{"formula": "hcp silver", "sg": "P63/mmc", "case": "(0001) slab, film 4.8 angstroms in thickness", "xc": "PET-MAD-S 1.6 (machine-learned potential)", "γ_surf [J/m²]": 0.90, "measured": "Ag (Fm-3m): mean surface energy 1.14 J/m² (crystal-vapour)"}
{"formula": "Ga2PAs", "sg": "P-4m2", "case": "neutral P vacancy, 32-atom cell, from the pure elements", "xc": "revPBE", "remark": "doubtful: it includes the strain energy of another functional's geometry", "E_f [eV]": 2.89}
{"formula": "RuPdSi4", "sg": "R-3m", "xc": "revPBE", "remark": "doubtful: it includes the strain energy of another functional's geometry", "heat of formation [eV per atom]": -0.25}
{"formula": "Au3Ag3Sn2", "sg": "P-6m2", "case": "point defect Ag_Sn^0 (site 2 of 2), simulation box of 24 atoms", "xc": "DFT-PBE", "remark": "doubtful", "N(E) within ~0.4 eV of EF [states/eV per atom]": 0.269}
{"formula": "ordered GaSe0.625S0.375", "sg": "Cm", "case": "two-dimensional crystal, 2-layer", "xc": "HSE06@PBE", "remark": "doubtful", "ionization energy [eV]": 6.09}
{"formula": "rubidium auride (RbAu)", "sg": "Pm-3m", "xc": "DFT (LDA)", "volume per atom [A^3/atom]": 29.9, "measured": "volume 34.41 Å³/atom (293 K, diffraction)"}
{"formula": "CdPtF6", "sg": "R-3", "case": "neutral Cd vacancy, 32-atom cell, from the pure elements", "xc": "DFT (r2SCAN)", "remark": "doubtful: it includes the strain energy of another functional's geometry", "E_f [eV]": 7.03}
{"formula": "GaAl2P2As", "sg": "P3m1", "xc": "hybrid DFT (HSE06)", "theoretical maximum bandgap in the neighbourhood of the Fermi energy [eV]": 1.887, "theoretical energy gap between occupied and unoccupied states [eV]": 1.887}
{"formula": "Cd3F2Br4", "sg": "I4/mmm", "case": "(100) surface, 7.9 Å film", "xc": "DFT (LDA)", "conduction band minimum below the vacuum level [eV]": 4.74}
{"formula": "Mg4Cu3AuSn4", "sg": "P-43m", "xc": "DFT-PBE", "remark": "doubtful", "mixing energy relative to MgCuSn and MgAuSn in the F-43m structure [meV atom⁻¹]": -0.764}
{"formula": "KSb2", "sg": "C2/m", "xc": "HSE06@PBE", "theoretical band gap Eg [eV]": 0.65}
{"formula": "MnZnPCl", "sg": "R3m", "xc": "PBE+D3(BJ)", "remark": "not the ground state; doubtful: the k-mesh, or the interpolation on it, may be too coarse", "magnetic moment per atom [Bohr magnetons per atom]": 1.24}
{"formula": "Nb3CN2", "sg": "Amm2", "case": "(010) slab, film 9.1 angstroms in thickness", "xc": "DFT-PBEsol", "γ_surf [J/m²]": 3.41}
{"formula": "Mg2TiGeO6", "sg": "R3", "case": "point defect Mg_Ge^0, 40 atoms per supercell, pure elements as reference", "xc": "AM05", "remark": "doubtful: it includes the strain energy of another functional's geometry", "E_f [eV]": 2.27}
{"formula": "tungsten disilicide (WSi2)", "case": "(110)-oriented film, thickness of about 11 Å, with substitution of the outermost W by Ta", "xc": "DFT-PBE", "work function Φ [eV]": 3.78}
{"formula": "InGa3SeS3", "sg": "P3m1", "case": "P substituting for Se, 1 in 4", "xc": "r²SCAN+D4", "substitution energy [eV]": 1.68}